Ag₂Al₂CuIr in F222 | vdW-DF-cx | V/N: 16.1 Å^3/atom
β-Al₂O₅Ti in Cmcm, [001] axis strained uniaxially by -1% | r2SCAN | cell parameter a: 3.607 angstrom | b lattice parameter: 9.356 angstrom | lattice constant c: 9.574 angstrom | theoretical density: 3.738 g/cm³ | nearest-neighbor distance averaged over all atoms: 1.851 angstrom | shortest Ti–neighbor distance in the first coordination shell: 1.830 angstrom [experiment: Al2O5Ti (orthorhombic pseudobrookite type, Cmcm): a = 3.593, b = 9.431, c = 9.637 Å (powder, 300 K, Cmcm setting, time-of-flight neutron diffraction, on the paper's own axes); unstrained Al2O5Ti (orthorhombic, Cmcm): density 3.67 g/cm³ (298 K)]